Formula, Space group, System, Theory, Remark, Result, expt.
TaNbTe8, P422, -, r²SCAN, -, formation energy -0.3 eV per atom, -
Cr4Mn2CAs, P-3m1, -, HISS, -, density of states N(E) averaged over approximately E_F ± 0.2 eV 0.459 states/eV per atom, -
InPS2Se2, P1, -, PET-OMat-S (machine-learned potential), -, atomic volume 28 Å^3/atom, -
FeAlGe, I4mm, -, GGA-PBEsol, without LO-TO splitting, highest Γ-point phonon frequency 398 cm-1, -
NaAg3HfTe4, P-43m, "[001] axis strained by +2.4%, remaining dimensions unchanged", PBEsol0, -, calculated smallest direct gap 3.537 eV, -
C6H8N8S8, C2/m, at 3 GPa, LDA, -, density of states N(E) averaged over approximately E_F ± 0.4 eV 0.124 states/eV per atom, -
FeB-type MnB, Pnma, +0.75% biaxial strain in the (010) plane, PBEsol+DMFT, -, largest local d moment surviving at long times in the paramagnet 1.279 μ_B; maximum short-time (τ = 0) d-shell moment 2.262 μ_B; mass enhancement m*/m 2.991, -
B2 CoGa, Pm-3m, at 5 GPa, r²SCAN, -, atomic volume 11 Å^3/atom, CoGa (Pm-3m) at ambient pressure: volume = 11.98 Å³/atom (diffraction)
cinnabar CdTe, P3_121, [11-20]–[1-100] shear strain: +1.5%, v2-sregTM, -, calculated E_gap 0.6 eV, "unstrained CdTe (phase not stated): band gap = 1.44 eV (298 K, one of two polymorphs)"
Ni4Cu5, I4/mmm, -, MACE-MPA-0 (machine-learned potential), without LO-TO splitting, highest Γ-point phonon frequency 239 cm-1, -
Ag5Ge, Amm2, with the lattice vectors of Ag5Si, r²SCAN, -, average nearest-neighbor distance 2.854 angstrom; average of the 12 shortest interatomic distances from the Ge site 2.881 angstrom, -
C24H16, P2_1, -, HISS, doubtful, m_h* (harmonic average over directions) 3.252 mₑ, -
Re4S2Se5Te, P3m1, -, GGA-PBEsol, -, net magnetic moment μ 0.0 μB/atom, -
CTe2, Pbcn, -, BEEF-vdW, -, electron effective mass m* 1.10 mₑ, -
Ca2MgCu2, Immm, -, PET-OMat-S (machine-learned potential), -, lowest zone-center optical phonon frequency (negative if imaginary) 106.2 cm-1, -
NbWMoSe6, Cm, -3% biaxial strain in the (010) plane, rVV10, -, atomic volume 21 Å^3/atom, -